Calculated properties

MgCdTe2 (P-4m2), (100) surface | r2SCAN+rVV10 | surface formation energy 0.4 J m-2
Cu3Ni2SbO6 (C2/m) | r2SCAN+U | ρ 6.24 g/cm3 | ΔE vs. competing phases -32 meV per atom
ScMn2Co2Ni2SnSb2 (I-4m2) | r2SCAN | mean atomic volume 16 Å³ per atom
PbTeI6 (P-31c) | r2SCAN | net magnetic moment μ 0.0 μB per atom
chalcopyrite BeSiSb2 (I-42d) | HSE06+D3 | mean atomic volume 23 Å³ per atom
TaCoNi2 (Pmmn), (012) surface | r2SCAN | surface formation energy 2.8 J m-2
Lu3Ni2 (C2/m) | r2SCAN | E_f -0.4 eV per atom
CsCl-type barium monotelluride | HSE06 | theoretical band-gap energy 1.4 eV
TeO2 (tellurium(IV) oxide) (Ia-3) | r2SCAN+rVV10 | net magnetic moment μ 0.0 μB per atom
Ta2NiAl3 (R-3m) | r2SCAN | transport spin polarisation P_t (negative for minority spin) 0.00 % | smallest principal plasma frequency 3.39 eV | largest plasma energy ħω_p along any direction 3.79 eV | resistivity × mean free path (ρλ) 16.1 10⁻¹⁶ Ω m² | best-axis ρλ product 15.0 10⁻¹⁶ Ω m² | ρλ along the worst axis 16.6 10⁻¹⁶ Ω m²
Ti5Sn2N4 (P-6m2) | r2SCAN | ρ 6.40 g/cm3 | ΔE vs. competing phases 98 meV per atom | atomization energy per atom 5.86 eV per atom | DOS at the Fermi level 0.40 per eV per atom
Y2CO (I41/amd), (100) surface | RPBE | adsorption energy of atomic nitrogen at the GGA-RPBE level -0.54 eV
SnTcSb10As12Te36 (Pm) | r2SCAN+rVV10 | shear modulus 16 GPa | Young's modulus 41 GPa
CdBeTe2 (I-42d) | r2SCAN+rVV10 | ρ 5.63 g/cm3 | ΔE vs. competing phases 18 meV per atom | atomization energy per atom 3.03 eV per atom
BaHfTe2 (P6_3/mmc) | HSE06 | theoretical band-gap energy 0.0 eV
NdMg12 (I4/mmm) | r2SCAN | mean atomic volume 24 Å³ per atom; vs expt.: volume = 24.24 Å³/atom (diffraction)
LaGa3Te6 (C2/c) | HSE06 | theoretical direct band gap 1.27 eV
LaY2Ag3F12(11-21) (P3) | r2SCAN | surface formation energy 0.7 J m-2
ZrTa2C3 (Fddd) | r2SCAN | theoretical band-gap energy 0.0 eV
ZrZnAlGe(111) (Pmmm) | r2SCAN | work function Φ 4.3 eV
CaMgBiI (P3m1) | r2SCAN+rVV10 | shear modulus 14 GPa | Young's modulus 37 GPa
NaBC(0001) (P6_3/mmc) | r2SCAN | surface formation energy 0.9 J m-2
Li12HgCd5S12 (C2) | r2SCAN+rVV10 | E_f -1.2 eV per atom
sulvanite-type copper tantalum telluride | r2SCAN | E_f -0.3 eV per atom